PBEsol gives CaBiSe2Br in C2/m (-1.5% biaxial strain in the (001) plane) a volume of 28.9 Å³/atom. r²SCAN predicts that MnP-type molybdenum monoarsenide has a volume of 16.3 Å³/atom. rev-vdW-DF2 gives TaPt2S3Se3 in P3m1 a volume of 20.5 Å³/atom. MACE-MPA-0 (machine-learned potential) predicts that SrLaVO4 in I4mm has a volume of 13.9 Å³/atom. PET-OMat-S (machine-learned potential) predicts that Ta8Ni3Pt in Ibam has a volume of 16.2 Å³/atom. PBEsol gives Sr2IrO4 (distrontium iridium tetroxide) in P2/m a volume of 16.5 Å³/atom. When Sr2IrO4 (I41/acd) is measured, the volume is 13.89 Å³/atom (diffraction). GFN1-xTB (tight binding) predicts that InGa3P4 in P3m1 (-1% biaxial strain in the (10-10) plane) has a volume of 22.9 Å³/atom. PBEsol predicts that CaYCo2Ga in Imm2 has a volume of 17.8 Å³/atom. PBEsol predicts that Ba3MgTa2O9 (barium magnesium tantalate) in P-3m1 has a volume of 13.5 Å³/atom. Measurements on Ba3MgTa2O9 (P-3m1) find a volume of 13.65 Å³/atom (diffraction). PBEsol gives BaMgLaTaO6 in F-43m a volume of 12.8 Å³/atom. GFN1-xTB (tight binding) predicts that Nb8V in I4/mmm has a volume of 17.8 Å³/atom. PBEsol gives Al7NP6 in I-4m2 a volume of 18.6 Å³/atom. PBEsol gives CaBeSe2 in I-42d a volume of 21.4 Å³/atom. MACE-MPA-0 (machine-learned potential) gives SrTaNiAs2 in I-4m2 a volume of 21.3 Å³/atom. HSE06 gives NaSrHgBi in F-43m (-4.5% biaxial strain in the (001) plane) a volume of 29.2 Å³/atom. r²SCAN gives Cd2HgS2Te in Cm (at 2 GPa) a volume of 27.6 Å³/atom. MACE-MPA-0 (machine-learned potential) gives InGaNSb in P3m1 (at 3 GPa) a volume of 19.8 Å³/atom. r²SCAN predicts that Pd2AuSn in Pmmm has a volume of 16.9 Å³/atom. N12 gives CsVCl3 (cesium vanadium trichloride) in P63/mmc (remark: doubtful: the run may have ended in a false, metastable or unconverged electronic or spin state) a volume of 26.8 Å³/atom. Experiment gives CsVCl3 (P63/mmc) a volume of 26.79 Å³/atom (diffraction). PBEsol predicts that Ir6SnGe in P4/nbm has a volume of 14.8 Å³/atom. r²SCAN gives Sr4In2Cu6Sn3Ge5 in Fmm2 a volume of 21.1 Å³/atom. PBEsol gives TaAs2 (tantalum diarsenide) in C2/m (-3% uniaxial strain along [010]) a volume of 17.4 Å³/atom. r²SCAN predicts that Cu7AgIn in Imm2 has a volume of 13.2 Å³/atom. r²SCAN gives tetragonal molybdenum monoboride (-4.5% uniaxial strain along [001]) a volume of 10.1 Å³/atom. Experimentally, unstrained MoB (I41/amd) has a volume of 10.23 Å³/atom (diffraction). PBEsol predicts that Ga2InPAs2 in P3m1 (+3% biaxial strain in the (0001) plane) has a volume of 24.6 Å³/atom. r2SCAN+SOC predicts that RbLuTe2 in P63/mmc has a volume of 36.2 Å³/atom. HSEsol predicts that Pd2ZrPb3 in Fmm2 has a volume of 21.4 Å³/atom. vdW-DF2 predicts that fluorite-type lead(IV) oxide (at 3 GPa) has a volume of 13.9 Å³/atom. Experimentally, PbO2 (P42/mnm) at ambient pressure has a volume of 13.88 Å³/atom (diffraction). PBEsol predicts that Ta2Co3NiSi6 in R3m (at 12 GPa) has a volume of 13.0 Å³/atom. r2SCAN+D3(BJ) predicts that CS2 (carbon disulphide) in Cmce (at 1 GPa) has a volume of 23.2 Å³/atom. PET-OMat-S (machine-learned potential) gives InGa2Al2P5 in I-4m2 (-3% biaxial strain in the (001) plane) a volume of 21.2 Å³/atom. r²SCAN predicts that MgZr4In5 in P4/mmm has a volume of 22.0 Å³/atom.